## CrMo5Si2 [P-4m2]
LDA results
remark: doubtful: it includes the strain energy of another functional's geometry
energy of mixing ΔE_mix (reference states: Cr3Si and Mo3Si, both in space group Pm-3n): 37.40 meV/atom

## Al4GaSb5 [Imm2], (100) surface plane, slab thickness = 6.5 Å
SCAN results
remark: doubtful: it includes the strain energy of another functional's geometry
surface energy: 0.70 J/m^2

## Cd2Cl6Zn [C2/m], 2D sheet, 2L
PBE+D3(BJ) results
calculated smallest valence-to-conduction band gap at the same k-point: 3.867 eV

## Al3AsSb2 [P3m1], (11-20) surface plane, slab thickness = 6.4 Å
HSE06@PBE results
calculated band gap: 0.69 eV

## GeIrRuSi [P4mm], (110) surface plane, slab thickness = 8.2 Å
r²SCAN results
density of states N(E) averaged over approximately EF ± 0.2 eV: 0.525 states/eV per atom

## AlN2Sc [P4/mmm], Va_{Sc}^{0} center, simulation box of 32 atoms
WC results
calculated largest gap near EF: 1.433 eV
calculated ε(lowest unoccupied) − ε(highest occupied): 0.000 eV

## Ga2NbSb2Sc [Amm2]
PBEsol results
cell parameter a: 3.931 angstrom
lattice parameter b: 3.941 angstrom
c: 15.01 angstrom
ρ: 7.440 g/cm³
mean NN distance: 2.803 angstrom
shortest interatomic distance: 2.783 angstrom

## Fe2LaP2 [I4/mmm], (101) surface plane, slab thickness = 10.7 Å
PBEsol results
remark: doubtful
surface energy: 1.91 J/m^2

## NbPSe [Immm], (001) surface plane, slab thickness = 12.4 Å
PBE results
density of states N(E) averaged over approximately EF ± 0.2 eV: 0.393 states/eV per atom

## HfSiC2 [Cmc21], neutral C vacancy (next to 3 Hf and 1 Si), under +1.5% of biaxial strain in the (10-10) plane (on the ordered crystal's own axes), 32-atom cell
PBEsol results
mean radial shift ⟨Δr⟩ of the defect's first neighbours (negative if inward): -0.133 angstrom
maximum displacement of a host atom from its unrelaxed position: 0.217 angstrom

## CuF4Na2 [P21/c]
vdW-DF-C09 results
volume per atom: 12.2 A^3/atom
measured: volume = 12.26 Å³/atom (diffraction)

## wurtzite zinc sulfide [P63mc]
PBE results
calculated largest gap near EF: 2.073 eV
calculated ε(lowest unoccupied) − ε(highest occupied): 2.073 eV
measured: band gap = 3.91 eV (2H, 2 K, gap at Gamma)